Computed values

Compound	Space group	Case	Functional	Remark	Result	experiment
monoclinic HfWO5	C2/m, monoclinic	-	r2SCAN	-	a 7.713 Å; lattice constant b 7.797 Å; c 6.845 Å; crystallographic density Dx 7.460 g/cm³; mean nearest-neighbour (NN) spacing 1.885 Å; conventional unit cell angle β 106.9 °	-
Ba5Bi2O2	P4/mmm	-	LDA	doubtful: it includes the strain energy of another functional's geometry	heat of formation -1.79 eV per atom	-
triclinic Cs2SnPbSe6	P1, triclinic	biaxially strained by -2% in the (001) plane	r2SCAN	-	calculated electronic band gap 0.66 eV	-
trigonal InScPt2Ga2	P-3m1, trigonal	at 5 GPa	MS-PBEl	doubtful: the cell may not be fully relaxed	V/N 16.6 Å³ per atom	-
trigonal MoW3S7Te	P3m1, trigonal	-	rVV10	-	shear modulus (VRH average) 37.03 GPa; E_Hill 91.37 GPa; C11 207.9 GPa; C12 48.15 GPa; C13 13.17 GPa	-
tetragonal TaAgZn6	P4/mmm, tetragonal	-	HSE06	-	calculated electronic band gap 0.00 eV	-
tetragonal Nb5Si3	I4/mcm, tetragonal	biaxially strained by -2.4% in the (110) plane	MACE-MPA-0 (machine-learned potential)	-	V/N 15.7 Å³ per atom	unstrained Nb5Si3 (I4/mcm): volume 16.03 Å³/atom (diffraction)
tetragonal Pb2TiRuO6	P4/mmm, tetragonal	-	vdW-DF-C09	-	net magnetization 0.04 μB/atom	-
hexagonal TiCoSi	P-62m, hexagonal	shear strain of +2.25% between the [11-20] and [0001] directions	vdW-DF-cx	-	calculated electronic band gap 0.00 eV	-
Sn5S2Se2Te	R3m	+0.8% biaxial strain in the (10-10) plane	HSE06	-	V/N 27.6 Å³ per atom	-
trigonal ScInAl2O6	P-3m1, trigonal	-	PBEsol	-	calculated electronic band gap 2.90 eV	-
Ru7Co	Fm-3m	-	LDA	-	V/N 12.8 Å³ per atom	-